| Formula | Space group | Case | Functional | Remark | Result | experimental value |
|---|---|---|---|---|---|---|
| W$_{2}$Sn$_{2}$S$_{5}$Se$_{3}$ | Cm, #8 | - | DFT-LDA | doubtful: the average over energy may be far from the value at the Fermi level itself, and can even change the other way | density of states within about 0.4 eV of the Fermi level 0.412 states/eV per atom | - |
| HgMg$_{3}$S$_{3}$Se | P3m1, #156 | - | PW91 | - | calculated band gap 0.84 eV | - |
| MgSnGe$_{2}$N$_{4}$ | Cm, #8 | - | PET-MAD-S 1.6 (machine-learned potential) | without LO-TO splitting | highest zone-center phonon 857 cm-1 | - |
| In$_{4}$SeS$_{3}$ | P$\bar{6}$m2, #187 | - | r²SCAN+D3(BJ) | - | density 4.834 g/cm³; mean distance to the nearest neighbour 2.552 Å; lattice constant a 3.908 Å; lattice constant c 32.96 Å | - |
| RhAl2 | Fm-3m | on the lattice of PtAl2 | PET-OMat-S (machine-learned potential) | without LO-TO splitting | highest zone-center phonon 270 cm-1 | - |
| W$_{2}$NCl$_{8}$ | P$\bar{1}$, #2 | - | rev-vdW-DF2 | - | lattice constant a 6.223 Å; lattice constant b 6.286 Å; lattice constant c 6.967 Å; density 4.136 g/cm³; mean distance to the nearest neighbour 2.191 Å; shortest distance from Cl to its first shell of neighbours 2.272 Å | - |
| GeSb$_{2}$Te$_{4}$ | I$\bar{4}$m2, #119 | - | DFT (PBEsol) | doubtful: it includes the strain energy of another functional's geometry | energy relative to the R-3m structure 5.43 meV/atom | - |
| strontium zirconium silicide (SrZrSi$_{2}$) | Amm2, #38 | - | PET-OMat-S (machine-learned potential) | without LO-TO splitting | highest zone-center phonon 371 cm-1 | - |
| CuGaSSe | P3m1 | - | PBE+D3(BJ) | - | volume 21.2 Å³/atom | - |
| magnesium zinc telluride (MgZnTe$_{2}$) | P3m1, #156 | - | DFT (PBE) | - | calculated band gap 1.36 eV | - |
| HfZrGe$_{2}$O$_{8}$ | I$\bar{4}$, #82 | - | MACE-MPA-0+D3(BJ) (machine-learned potential) | - | volume 10.5 Å³/atom | - |
| trigonal Co2Ag2AlBi | P3m1, no. 156 | - | DFT (PBE) | doubtful | magnetic moment 0.39 μB/atom | - |
| hexagonal BaHfSi3O9 | P-6c2, no. 188 | +1.6% biaxial strain in the (0001) plane, other dimensions held | DFT (PBEsol) | - | energy relative to the unstrained cell 4.579 meV/atom; mean in-plane stress, positive in tension 3.530 GPa | - |
| vanadium telluride (VTe$_{2}$) | - | two-dimensional crystal | DFT (PBE) | - | magnetic moment 0.30 μB/atom | - |
| indium gallium aluminum phosphide (InGaAlP$_{3}$) | P3m1, #156 | in the InGaAlAs$_{3}$ lattice | DFT (PBEsol) | - | shear modulus (Hill average) 37.93 GPa; Young's modulus (Hill average) 88.69 GPa; elastic constant C11 98.61 GPa; elastic constant C12 21.79 GPa; elastic constant C13 11.68 GPa | - |
| ScB$_{2}$N$_{3}$ | C2/m, #12 | - | DFT-LDA | doubtful: the cells may differ in a second way, such as a distortion that only some of them made, so their differences needn't come from the stated change | electron effective mass 0.97 m_e | - |
| rubidium cobalt oxide (Rb$_{4}$Co$_{2}$O$_{5}$) | C2/c, #15 | - | PBE+U | - | magnetic moment 0.00 μB/atom | - |
| La3ScO6 | R3 | - | SevenNet-l3i5 (machine-learned potential) | - | shear modulus (Hill average) 44.36 GPa; Young's modulus (Hill average) 117.3 GPa; elastic constant C11 212.1 GPa; elastic constant C12 114.9 GPa; elastic constant C13 71.23 GPa; elastic constant C33 118.6 GPa | - |
| CoNi2Sn6 | I4/mmm | -1.6% biaxial strain in the (001) plane | DFT (PBEsol) | - | strain normal to the (001) plane 1.390 % | - |
| zinc-blende CdSe | F-43m | - | PBE+D3(BJ) | - | Poisson's ratio (Hill average) 0.373; longitudinal speed of sound in a polycrystal 3.551 km/s; transverse speed of sound in a polycrystal 1.596 km/s; elastic Debye temperature 174.8 K | CdSe (P63mc): Poisson's ratio 0.38 (polycrystal, 295 K, from pulse-echo speeds of sound), longitudinal speed of sound 3.63 km/s, transverse speed of sound 1.59 km/s, Debye temperature 181 K |
| lutetium mercury sulfide (Lu$_{2}$HgS$_{4}$) | Fd$\bar{3}$m, #227 | - | HSE06@PBE | - | calculated smallest direct gap 1.305 eV | - |
| MnHg | P4/mmm | on the lattice of PdHg | DFT (r2SCAN) | - | magnetic moment 2.03 μB/atom | - |
| magnesium yttrium germanide (MgY$_{2}$Ge$_{2}$) | P4/mbm, #127 | -3% (100) biaxial strain | DFT (PBEsol) | - | density of states within about 0.2 eV of the Fermi level 0.302 states/eV per atom; energy relative to the unstrained cell 20.63 meV/atom; mean in-plane stress, positive in tension -5.189 GPa | - |
| lead germanide (Pb$_{3}$Ge$_{5}$) | C222, #21 | - | DFT-LDA | - | volume 22.5 Å³/atom | - |
| SnSiS$_{4}$ | I$\bar{4}$, #82 | - | PET-OMAD-S (machine-learned potential) | - | shear modulus (Hill average) 12.00 GPa; Young's modulus (Hill average) 29.70 GPa; elastic constant C11 35.16 GPa; elastic constant C12 0.50 GPa; elastic constant C13 19.16 GPa; elastic constant C33 32.87 GPa | - |
| Pd-Ga compound Pd$_{2}$Ga | P$\bar{6}$2m, #189 | in the Ag$_{2}$Ga lattice | DFT (r2SCAN) | - | mean distance to the nearest neighbour 2.719 Å; mean distance from the Pd site to its first shell of neighbours 2.914 Å | - |
| AlTaSe$_{2}$Te$_{2}$ | - | two-dimensional crystal | optB88-vdW | - | density of states within about 0.2 eV of the Fermi level 0.274 states/eV per atom | - |
| Ta$_{2}$AsP | Imm2, #44 | +4.5% [010]/[100] shear strain | DFT (PBE) | - | mean distance to the nearest neighbour 2.531 Å; shortest distance from P to its first shell of neighbours 2.517 Å; longest distance from P to its first shell of neighbours 2.618 Å | - |
| cubic CsPbBr$_{3}$ | Pm$\bar{3}$m, #221 | [111] axis strained by +1.6%, remaining dimensions unchanged | PW91 | - | calculated smallest direct gap 1.756 eV | - |
| wurtzite InAs | - | - | DFT (PBEsol) | - | bulk modulus 55 GPa | InAs (F-43m): bulk modulus 58 GPa (300 K) |
| Pb2ZrHfO6 | I4mm | - | DFT (PBE) | - | formation energy -2.54 eV/atom | - |
| Sn$_{2}$SSe | - | two-dimensional crystal, uniaxially strained by +2.4% along a shortest lattice vector | rev-vdW-DF2 | - | calculated band gap 0.87 eV | - |